Ni$_4$P$_2$SbAsS$_4$ (#1) was studied in SevenNet-l3i5 (machine-learned potential), where its heat of formation equals -0.34 eV/atom. Within r²SCAN, PdIr$_3$Si$_4$ (#6) is found to have a density of states within about 0.4 eV of the Fermi energy of 0.211 states/eV per atom. A (110) film of yttrium disilicate (ca. 11 Å thick, outermost oxygen exchanged for sulfur) was studied in HSE06@PBE, where its computed lowest direct bandgap equals 5.656 eV. SrPb$_2$F$_6$ (#164) was studied in PBEsol, where its heat of formation equals -2.88 eV/atom. An Al dopant on a Ge site in Li$_2$SrGeS$_4$ (#121) (+0.8% biaxial strain in the (001) plane, 1/4 doping) was studied in PBEsol (remark: doubtful: it includes the strain energy of another functional's geometry), where its substitutional energy equals -0.25 eV. A (110) slab of FePt$_2$Ni (#123) (t$_{film}$ = 5.8 Å) was studied in LDA, where its work function φ equals 5.29 eV. Within r²SCAN, a Pb dopant on a Ga site in InGaAsSb (#25) (1 in every 8 substituted) is found to have a substitutional energy of 1.05 eV. Within SevenNet-0 (machine-learned potential), CoCu (#194) is found to have a Voigt–Reuss–Hill shear modulus of 48.62 GPa, a modulus of elasticity (Hill average) of 131.4 GPa, a C11 of 228.7 GPa, a C12 of 134.0 GPa, a C13 of 87.42 GPa and a C33 of 247.3 GPa. Within PET-OMAD-S (machine-learned potential), hexagonal hafnium diboride is found to have a Voigt–Reuss–Hill shear modulus of 207.8 GPa, a modulus of elasticity (Hill average) of 477.1 GPa, a C11 of 538.1 GPa, a C12 of 47.72 GPa, a C13 of 127.0 GPa and a C33 of 364.3 GPa. In the lab, HfB2 (P6/mmm) shows a shear modulus of 228 GPa and a Young's modulus of 581 GPa (polycrystal, 97.2% dense, micro-indentation at 3 N). Within PBEsol, TaW$_2$N$_3$ (#187) is found to have a density of states within about 0.4 eV of the Fermi energy of 0.453 states/eV per atom. Within MACE-MPA-0+D3(BJ) (machine-learned potential), Na2BiSbO6 (R3) is found to have an average volume per atom of 13.6 Å3/atom. A (010) slab of eta-AuSn$_4$ (#68) (t$_{film}$ = 11.8 Å) was studied in vdW-DF, where its surface energy per unit area equals 0.38 J/m^2.